At the GFN1-xTB (tight binding) level, SnSi4C5 in P3m1 (biaxially strained by -1.2% in the (0001) plane) shows a strain energy of 5.327 meV per atom and an average in-plane stress (tensile positive) of -6.227 GPa.
At the PBE level, Er3CoGaS7 in P63 shows an atomic volume of 19.9 Å3/atom.
According to LDA, PtBi2 in P-3m1 (started as C2/m) has a density of states N(E) averaged over approximately E_F ± 0.2 eV of 0.594 states/eV per atom and a ΔE (vs. Pa-3 phase) of 49.68 meV per atom.
According to r²SCAN+D3(BJ)-ATM, Al2BiLaO6 in R32 (biaxially strained by +1% in the (0001) plane) has an atomic volume of 10.9 Å3/atom.
According to PBE, HfNbV2O8 in C2/m (-1.2% biaxial strain in the (100) plane) has a distance from niobium to the furthest atom in its first coordination sphere of 2.029 angstrom and a strain along the (100) plane normal of 1.673 %.
At the PBE level, NbZrPb2O6 in Fm-3m shows a unit-cell parameter a of 8.255 angstrom, a density of 8.201 g/cm³, a mean nearest-neighbour distance of 2.209 angstrom, a shortest Pb–neighbor distance in the first coordination shell of 2.919 angstrom and a distance from lead to the furthest atom in its first coordination sphere of 2.919 angstrom.
According to MACE-MPA-0 (machine-learned potential), Re4As6S3 in R3m (uniaxially strained by +1% along [11-20]) has an atomic volume of 19.5 Å3/atom.
At the PBEsol level, InPS4 in I-4 (+3% uniaxial strain along [001]) shows an atomic volume of 23.8 Å3/atom. In experiments on unstrained InPS4 (I-4), the volume is 23.87 Å³/atom (diffraction).
At the r²SCAN level, Co2Ni3Si10 in Immm (+1.5% uniaxial strain along [100]) shows a unit-cell parameter a of 3.827 angstrom, a b-axis lattice constant of 5.293 angstrom, a lattice parameter c of 18.88 angstrom, a density of 4.993 g/cm³, a mean nearest-neighbour distance of 2.300 angstrom and a shortest Co–neighbor distance in the first coordination shell of 2.282 angstrom.
According to r²SCAN, Zn6SeSTe4 in P3 has a calculated minimum direct energy gap of 1.263 eV.
According to PBE, In3NPAs in P3m1 has an atomic volume of 23.8 Å3/atom.
According to MACE-MPA-0 (machine-learned potential), YSc2Ga2N5 in R3m has a shear modulus (VRH average) of 81.23 GPa, a Hill-averaged Young's modulus of 211.8 GPa, a second-order elastic constant C11 of 325.3 GPa, a second-order elastic constant C12 of 129.7 GPa, a second-order elastic constant C13 of 88.10 GPa and a second-order elastic constant C33 of 353.0 GPa.
At the PBE level, Mo4TaTi in Amm2 (uniaxially strained by +0.8% along [001]) shows an atomic volume of 16.2 Å3/atom.
According to PBEsol, Bi2Ag2S3Te3 in Cm has a density of 6.601 g/cm³, a mean nearest-neighbour distance of 2.638 angstrom, a unit-cell parameter a of 11.42 angstrom, a b-axis lattice constant of 7.767 angstrom, a lattice parameter c of 8.453 angstrom and an angle between the a and c axes of the conventional cell of 131.7 °.
At the rev-vdW-DF2 level, AgNaB2C2 in P-3m1 (same cell size and shape as CuAgB2C2) shows a mean nearest-neighbour distance of 1.955 angstrom and a mean distance between the sodium site and the 18 closest atoms of 2.703 angstrom.
According to PBEsol, InAg4Mg3 in R-3m (biaxially strained by +1% in the (0001) plane) has an atomic volume of 18.3 Å3/atom.
According to SevenNet-0 (machine-learned potential), Ag3Co3Fe2 in P4mm (uniaxial [100] strain of +2.4%, laterally clamped) has a strain energy of 3.206 meV per atom and a uniaxial stress (+ tensile, − compressive) of 2.965 GPa.
At the PET-MAD-S 1.6 (machine-learned potential) level, AsGa2AlN4 in Pm shows a minimum optical phonon frequency ω_min at the Γ point (imaginary modes negative) of 120.9 cm⁻¹.
According to r²SCAN, Pb3Zn in Fm-3m has a density of states N(E) averaged over approximately E_F ± 0.2 eV of 0.442 states/eV per atom and a mean carrier speed at the Fermi energy of 11.33 10⁵ m/s.
According to r²SCAN, B2 VRu in Pm-3m (+2% biaxial strain in the (001) plane, other dimensions held) has a density of states N(E) averaged over approximately E_F ± 0.2 eV of 1.624 states/eV per atom, a mean carrier speed at the Fermi energy of 2.954 10⁵ m/s, a strain energy of 18.53 meV per atom and an average in-plane stress (tensile positive) of 10.59 GPa.
At the SevenNet-l3i5 (machine-learned potential) level, CdHf2 in I4/mmm shows a formation energy per atom of -0.09 eV per atom.
At the SevenNet-0 (machine-learned potential) level, Al4GaScN6 in P3m1 shows a shear modulus (VRH average) of 83.29 GPa, a Hill-averaged Young's modulus of 217.3 GPa, a second-order elastic constant C11 of 311.4 GPa, a second-order elastic constant C12 of 134.8 GPa, a second-order elastic constant C13 of 114.1 GPa and a second-order elastic constant C33 of 319.5 GPa.
According to SCAN, BiNa2SbO6 in R3 (biaxially strained by -0.5% in the (0001) plane) has a m_e* of 0.45 m_0.
At the PBE0@PBE level, AlGaInP3 in Cm (biaxially strained by -0.8% in the (100) plane) shows a calculated E_g of 2.74 eV.